Simulation summary

r2SCAN gives the (0 1 0) surface of Y$_2$O$_3$ [Pccn] (t$_{film}$ = 6.1 Å) a conduction band minimum below the vacuum level of 2.7 eV. Measurements on Y2O3 (Ia-3) find an electron affinity of 1.84 eV.
PBEsol predicts that a (010) film of LaYO$_3$ (approximately 8 Å thick, indexed in the ordered unit cell, with Lu on the outermost La sites) has a conduction band minimum below the vacuum level of 2.0 eV.
PBE predicts that the (110) surface of zinc-blende ZnS [F-43m] (3.8 Å film) has a conduction band minimum below the vacuum level of 3.2 eV. Measurements on it find an electron affinity of 3.8 eV ((110) face, photoemission ionisation energy minus band gap).
PBEsol predicts that the (010) surface of BiSb3Se2Te4 [Cm] (6.3 Å film) has a conduction band minimum below the vacuum level of 4.6 eV.